tetragonal Zn₅S₃Se₂ (I4̄m2) was studied in AM05, where its V/N equals 20.6 Å3/atom.
sphalerite (zinc sulfide) (under uniaxial strain of +2% in the [111] direction) was studied in PBEsol, where its V/N equals 19.4 Å3/atom. In the lab, unstrained ZnS (F-43m) shows a volume of 20.51 Å³/atom (diffraction).
rutile vanadium dioxide was studied in MACE-MPA-0 (machine-learned potential), where its V/N equals 10.3 Å3/atom. Experiment gives it a volume of 9.77 Å³/atom (diffraction).
Sr2IrVO6 (I4/m) (+1% biaxial strain in the (110) plane) was studied in r²SCAN, where its V/N equals 11.9 Å3/atom.
Within r²SCAN, orthorhombic Ga₅P₂As₂Sb (Imm2) is found to have a V/N of 22.8 Å3/atom.
orthorhombic MoCrN₂ (Pmm2) (+2% isotropic strain within the (001) plane) was studied in PET-OMat-S (machine-learned potential), where its V/N equals 9.4 Å3/atom.
Within PET-OMat-S+D3(BJ) (machine-learned potential), rhombohedral GaIn₃O₆ (R3) (+1% isotropic strain within the (0001) plane) is found to have a V/N of 12.3 Å3/atom.
Within SCAN, GeSi2 (I-4m2) (-1% biaxial strain in the (001) plane) is found to have a V/N of 20.6 Å3/atom.
GeSc2Se2Te2 (I-4m2) (-2.4% biaxial strain in the (001) plane) was studied in WC, where its V/N equals 24.1 Å3/atom.
LaNi2Si (R-3m) was studied in PET-OMat-S (machine-learned potential), where its V/N equals 17.5 Å3/atom. In the lab, LaNi2Si (R-3m) shows a volume of 17.63 Å³/atom (293 K, diffraction).
TiCo (Pm-3m) was studied in r²SCAN, where its V/N equals 13.3 Å3/atom.
Within PET-MAD-S 1.6 (machine-learned potential), tetragonal Sc₄YN₅ (I4/m) (+2% isotropic strain within the (110) plane) is found to have a V/N of 12.4 Å3/atom.
tetragonal Al₃Ru₂Cr₂B₂ (P4/mmm) was studied in PBE, where its V/N equals 11.7 Å3/atom.
rhombohedral AgYSeTe (R3m) was studied in PBE+D3(BJ), where its V/N equals 25.5 Å3/atom.
Within RPBE, ReNiBi (F-43m) is found to have a V/N of 19.7 Å3/atom.
Within rev-vdW-DF2, AlB5N6 (Amm2) (at 4 GPa) is found to have a V/N of 9.1 Å3/atom.